We ran HSEsol on Pb2Hg2SeTe3 in P-4m2 (remark: doubtful) and found that its effective mass of electrons is 0.88 m₀.
We ran GGA-PBEsol on EuCoZn3 in Pm-3m (15 GPa) and found that its atomic volume is 16.3 Å³ per atom.
When La2InO2 in I4/mmm is calculated with LDA (remark: doubtful: it relaxed to a cell whose proportions differ from the given one's by over 8%), the electronic density of states near the Fermi level (within about 0.2 eV) is 0.950 states/eV per atom.
When Mn2Al3Ga3 in C222 ((001) biaxial strain, ε = +1.2%) is calculated with GGA-PBEsol, the electronic density of states near the Fermi level (within about 0.2 eV) is 0.369 states/eV per atom, the spin polarization near EF is 51.83 %, the largest atomic spin magnetic moment is 2.024 μ_B and the mean in-plane stress σ∥ (positive = tensile) is 2.693 GPa.
We ran BLYP on MgCdZnTe3 in P63mc and found that its effective mass of electrons is 0.09 m₀.
We ran DD-RSH-CAM on ilmenite-type zinc metastannate in R-3 and found that its calculated minimum direct band gap is 4.483 eV. Experiment gives it a band gap of 3.7 eV (powder, optical absorption).
We ran r²SCAN on ruthenium metal and found that its atomic volume is 13.6 Å³ per atom. When it is measured, the volume is 13.55 Å³/atom (diffraction).
We ran WC on TlIF6 in R-3m and found that its effective mass of electrons is 1.54 m₀.